Simulation summary

Crystal & Symmetry & System & Method & Remark & Result & measured \\
\hline
Hf$_2$Pd & No. 139 & in the Hf$_2$Au lattice & DFT-PBE & - & density of states within about 0.2 eV of the Fermi level 0.782 states/eV per atom; mean Fermi velocity 3.816 10⁵ m/s & - \\
yttrium dialuminide & No. 227 & - & DFT-PBEsol & - & density of states within about 0.2 eV of the Fermi level 0.598 states/eV per atom; Drude plasma energy (mean over directions) 3.509 eV; resistivity times mean free path, ρλ (mean over directions) 17.35 10⁻¹⁶ Ω m² & - \\
Heusler HfPd2Al & Fm-3m & - & DFT (r2SCAN) & - & density of states within about 0.2 eV of the Fermi level 0.552 states/eV per atom; mean Fermi velocity 4.969 10⁵ m/s & - \\
SrAg$_5$ & No. 191 & - & rSCAN & - & density of states within about 0.2 eV of the Fermi level 0.395 states/eV per atom & - \\
CdAg & Pm-3m & - & DFT-PBE & - & density of states within about 0.2 eV of the Fermi level 0.249 states/eV per atom; mean Fermi velocity 14.63 10⁵ m/s; shear modulus (Hill average) 18.18 GPa; Young's modulus (Hill average) 50.54 GPa; elastic constant C11 80.43 GPa; elastic constant C12 74.49 GPa & - \\
MgAg2In & Fm-3m & - & vdW-DF-C09 & - & density of states within about 0.2 eV of the Fermi level 0.209 states/eV per atom; mean Fermi velocity 13.89 10⁵ m/s & - \\
ditantalum silicide & No. 140 & +3% isotropic strain within the (110) plane & DFT-PBEsol & - & density of states within about 0.2 eV of the Fermi level 0.571 states/eV per atom; Drude plasma energy (mean over directions) 3.372 eV; resistivity times mean free path, ρλ (mean over directions) 16.88 10⁻¹⁶ Ω m²; energy relative to the unstrained cell 35.34 meV/atom; mean in-plane stress, positive in tension 11.35 GPa & - \\
hexagonal close-packed magnesium & - & - & PBE+D3 & - & density of states within about 0.2 eV of the Fermi level 0.420 states/eV per atom; Drude plasma energy (mean over directions) 7.643 eV; Drude plasma energy (in the basal plane) 7.449 eV; Drude plasma energy (along c) 8.016 eV; resistivity times mean free path, ρλ (mean over directions) 9.896 10⁻¹⁶ Ω m²; resistivity times mean free path, ρλ (in the basal plane) 10.29 10⁻¹⁶ Ω m² & - \\
CaSn & No. 63 & - & BLYP & - & density of states within about 0.2 eV of the Fermi level 0.473 states/eV per atom & - \\
YCo$_2$B$_2$ & No. 139 & - & r2SCAN+rVV10 & - & density of states within about 0.2 eV of the Fermi level 0.308 states/eV per atom & - \\
Ag3Ir & P-6m2 & - & DFT-PBE & - & density of states within about 0.2 eV of the Fermi level 0.674 states/eV per atom; mean Fermi velocity 4.896 10⁵ m/s & - \\
TiTaRu$_2$ & No. 123 & - & DFT-PBE & - & density of states within about 0.2 eV of the Fermi level 0.810 states/eV per atom; mean Fermi velocity 3.046 10⁵ m/s & - \\
Li$_2$PdGa & No. 216 & - & optB88-vdW & - & density of states within about 0.2 eV of the Fermi level 0.368 states/eV per atom; mean Fermi velocity 8.455 10⁵ m/s & - \\
zirconium nitride & No. 194 & - & DFT-PBEsol & - & density of states within about 0.2 eV of the Fermi level 0.263 states/eV per atom; Drude plasma energy (mean over directions) 5.212 eV; Drude plasma energy (in the basal plane) 3.609 eV; Drude plasma energy (along c) 7.446 eV; resistivity times mean free path, ρλ (mean over directions) 12.52 10⁻¹⁶ Ω m²; resistivity times mean free path, ρλ (in the basal plane) 27.65 10⁻¹⁶ Ω m² & ZrN (Fm-3m): plasma energy = 7.35 eV (film, 295 K, Drude-Lorentz fit to published optical spectra), plasma energy = 7.66 eV (film, 295 K, Drude-Lorentz fit to published optical spectra) \\
Hf$_2$TaC$_2$N & No. 156 & - & DFT (LDA) & - & density of states within about 0.2 eV of the Fermi level 0.272 states/eV per atom & - \\
CsCl-type ZrRu & - & -1.5% isotropic strain within the (001) plane & DFT-PBEsol & - & density of states within about 0.2 eV of the Fermi level 0.308 states/eV per atom; Drude plasma energy (mean over directions) 5.109 eV; Drude plasma energy (in the basal plane) 5.191 eV; Drude plasma energy (along c) 4.939 eV; resistivity times mean free path, ρλ (mean over directions) 15.32 10⁻¹⁶ Ω m²; resistivity times mean free path, ρλ (in the basal plane) 14.86 10⁻¹⁶ Ω m² & - \\
B2 PdCu & - & +2.4% biaxial strain parallel to (001), zero out-of-plane strain & DFT-PBE & doubtful & density of states within about 0.2 eV of the Fermi level 0.683 states/eV per atom & - \\
fluorite-type LuH2 & Fm-3m & at 8 GPa & DFT-PBE & - & density of states within about 0.2 eV of the Fermi level 0.184 states/eV per atom; mean Fermi velocity 7.404 10⁵ m/s & - \\
HfZr$_2$NbN$_4$ & No. 187 & - & DFT-PBEsol & - & density of states within about 0.2 eV of the Fermi level 0.359 states/eV per atom; shear modulus (Hill average) 161.9 GPa; Young's modulus (Hill average) 408.2 GPa; elastic constant C11 523.4 GPa; elastic constant C12 158.8 GPa; elastic constant C13 161.0 GPa & - \\
B32 LiGa & - & -2% isotropic strain within the (001) plane & DFT-PBEsol & doubtful & density of states within about 0.2 eV of the Fermi level 0.130 states/eV per atom; Drude plasma energy (mean over directions) 3.087 eV; Drude plasma energy (in the basal plane) 2.960 eV; Drude plasma energy (along c) 3.328 eV; resistivity times mean free path, ρλ (mean over directions) 38.20 10⁻¹⁶ Ω m²; resistivity times mean free path, ρλ (in the basal plane) 43.41 10⁻¹⁶ Ω m² & - \\
B2 WMo & - & - & DFT (r2SCAN) & - & density of states within about 0.2 eV of the Fermi level 0.485 states/eV per atom; Drude plasma energy (mean over directions) 7.337 eV; resistivity times mean free path, ρλ (mean over directions) 7.543 10⁻¹⁶ Ω m² & - \\
L10 NbIr & - & - & DFT-PBEsol & - & density of states within about 0.2 eV of the Fermi level 0.798 states/eV per atom; mean Fermi velocity 6.255 10⁵ m/s; shear modulus (Hill average) 114.2 GPa; Young's modulus (Hill average) 302.0 GPa; elastic constant C11 469.9 GPa; elastic constant C12 148.6 GPa & Young's modulus = 268 GPa (L1_0) \\
TaMoN$_2$ & No. 187 & - & DFT (r2SCAN) & - & density of states within about 0.2 eV of the Fermi level 0.453 states/eV per atom; mean Fermi velocity 4.744 10⁵ m/s; shear modulus (Hill average) 193.9 GPa; Young's modulus (Hill average) 492.4 GPa; elastic constant C11 625.9 GPa; elastic constant C12 178.6 GPa & - \\
K & Fm-3m & - & DFT-PBEsol & - & density of states within about 0.2 eV of the Fermi level 0.758 states/eV per atom; mean Fermi velocity 8.115 10⁵ m/s; Drude plasma energy (mean over directions) 4.224 eV; resistivity times mean free path, ρλ (mean over directions) 21.83 10⁻¹⁶ Ω m²; energy relative to the bcc structure -3.11 meV/atom & K (Im-3m): plasma energy = 3.84 eV (300 K, extrapolated from infrared, Drude fit from infrared) \\
Hf2Ge & I4/mcm & +2.4% biaxial strain in the (001) plane & BLYP & doubtful: the k-mesh, or the interpolation on it, may be too coarse & density of states within about 0.2 eV of the Fermi level 0.379 states/eV per atom & - \\
Ga2PSb & P3m1 & - & DFT-PBE & - & density of states within about 0.2 eV of the Fermi level 0.056 states/eV per atom & - \\
hafnium disilicide & No. 63 & in the TiSi$_2$ lattice & DFT (r2SCAN) & - & density of states within about 0.2 eV of the Fermi level 0.165 states/eV per atom & - \\
WRu$_2$Al & No. 225 & - & PBE+SOC & - & density of states within about 0.2 eV of the Fermi level 0.956 states/eV per atom; mean Fermi velocity 2.333 10⁵ m/s & - \\
IrPtAg$_2$ & No. 123 & - & DFT (LDA) & - & density of states within about 0.2 eV of the Fermi level 1.191 states/eV per atom; mean Fermi velocity 3.640 10⁵ m/s; largest spin moment on one atom 0.001 μB & - \\
hcp yttrium & - & +0.75% isotropic strain within the (11$\bar{2}$0) plane & DFT-PBE & - & density of states within about 0.2 eV of the Fermi level 2.000 states/eV per atom; mean Fermi velocity 2.559 10⁵ m/s; energy relative to the unstrained cell 1.261 meV/atom; mean in-plane stress, positive in tension 0.629 GPa & - \\
AlNbC & R3m & - & r2SCAN+SOC & - & density of states within about 0.2 eV of the Fermi level 0.190 states/eV per atom; mean Fermi velocity 5.903 10⁵ m/s & - \\
NbTaMo2 & Cmmm & - & DFT (LDA) & - & density of states within about 0.2 eV of the Fermi level 0.634 states/eV per atom; Drude plasma energy (mean over directions) 7.815 eV; resistivity times mean free path, ρλ (mean over directions) 6.863 10⁻¹⁶ Ω m² & - \\